Computed values

| crystal | symmetry | case | functional | incompressibility [GPa] | experiment |
|---|---|---|---|---|---|
| tetragonal ScPt5As | P4/mmm, No. 123 | - | r²SCAN | 208 | - |
| Ba2BiBr | R-3m | - | GGA-PBEsol | 22 | - |
| tetragonal BaAuZn2Ga | I4mm, No. 107 | - | GGA-PBEsol | 63 | - |
| orthorhombic HfV2N2 | Immm, No. 71 | at the lattice parameters of HfTi2N2 | r²SCAN | 163 | - |
| orthorhombic Zr2PtNi | Amm2, No. 38 | - | PET-OMat-S (machine-learned potential) | 150 | - |
| rhombohedral BaTl2Se2O8 | R-3m, No. 166 | - | r²SCAN | 39 | - |
| tetragonal Sn2SeO5 | P-42_1c, No. 114 | - | GGA-PBEsol | 16 | - |
| rhombohedral V2AlC (vanadium aluminum carbide) | R3m, No. 160 | - | PET-OMat-S (machine-learned potential) | 168 | V2AlC (P63/mmc): bulk modulus 152 GPa (polycrystal, ultrasonic speeds of sound) |
| cubic WRu2Zn | Fm-3m, No. 225 | - | AM05 | 292 | - |
| rhombohedral Cu6Pb | R-3m, No. 166 | - | r²SCAN | 101 | - |
| cubic NbNi7 | Fm-3m, No. 225 | - | SevenNet-0 (machine-learned potential) | 215 | - |
| NbSb | P213 | - | GGA-PBEsol | 150 | - |
| Zn8SeTe7 | Pmm2 | - | MACE-MPA-0 (machine-learned potential) | 46 | - |
| orthorhombic Ta5Pb | Cmmm, No. 65 | - | PET-MAD-S 1.6 (machine-learned potential) | 161 | - |
| tetragonal NbAg4 | I4/m, No. 87 | - | PET-OMat-S (machine-learned potential) | 111 | - |
| hexagonal Zr3PtNiAgAl3 | P-6, No. 174 | - | GGA-PBEsol | 144 | - |